Simulation summary

DFT (r2SCAN) predicts that AgScSrTe₃ [P2₁/m] has an electron effective mass m* of 0.50 m_0. DFT (PBEsol) predicts that rhombohedral CuLaO₃ has an electronic DOS in a window of about ±0.2 eV centered on the Fermi energy of 0.269 states/eV per atom. HSE06+D3(BJ) gives Mo₂NbS₃Se₃ [Cm] an electronic DOS in a window of about ±0.2 eV centered on the Fermi energy of 0.252 states/eV per atom. rev-vdW-DF2 predicts that MoWTaS₆ [Cm] (ε_biax = -2% in the (001) plane) has a calculated E_gap of 0.00 eV. DFT (r2SCAN) gives Hf₂WZr₂C₅ [R3̄m] (lattice fixed to that of Zr₂WTi₂C₅) an electronic DOS in a window of about ±0.4 eV centered on the Fermi energy of 0.192 states/eV per atom. DFT (PBEsol) gives Rh₂Ta [Immm] a volume of 14.8 Å³/atom. DFT (r2SCAN) predicts that Zn₂GaFe₃ [P4/mmm] has a volume of 12.9 Å³/atom. DFT (r2SCAN) gives Ru5Co2Ni [R-3m] a volume of 13.0 Å³/atom. DFT (r2SCAN) predicts that ZrCo2Ge3 [I4/mmm] has a volume of 15.1 Å³/atom. MACE-MPA-0 (machine-learned potential) gives Hf₂CuSb₃ [P4̄m2] a volume of 21.5 Å³/atom. In experiments on it, the volume is 22.03 Å³/atom (diffraction). hybrid DFT (HSE06) predicts that SrLaCuS3 [Cmcm] (-1.6% uniaxial strain along [010]) has a calculated minimum vertical band gap of 2.605 eV. In the lab, unstrained SrLaCuS3 (alloy, Pnma) shows a band gap of 1.86 eV (diffuse reflectance). r2SCAN-L predicts that Sn3P2Se6 [P-3] has a calculated E_gap of 0.23 eV. hybrid DFT (HSE06) predicts that Ti₇Hf₂C₆ [P1] has an electronic DOS in a window of about ±0.4 eV centered on the Fermi energy of 0.403 states/eV per atom. DFT (PBEsol) predicts that V₅Ta₄ [P3̄m1] has a volumetric mass density of 11.97 g/cm^3, an average distance from each atom to its closest neighbor of 2.628 Å, a lattice constant a of 4.402 Å, a c-axis length of 8.091 Å and a mean distance d_avg of the 8 nearest atoms from the V site of 2.685 Å. DFT (PBEsol) gives monteponite (cadmium oxide) (ε_biax = +2% in the (110) plane) an electronic DOS in a window of about ±0.2 eV centered on the Fermi energy of 0.210 states/eV per atom, an average band velocity magnitude at EF of 2.239 10⁵ m/s, a ΔE vs. the undeformed cell of 6.122 meV/atom and an average in-plane stress (σxx + σyy)/2 (tensile > 0) of 3.870 GPa. DFT (PBEsol) predicts that Ni₃CaO₄ [Pm3̄n] has a volume of 9.7 Å³/atom.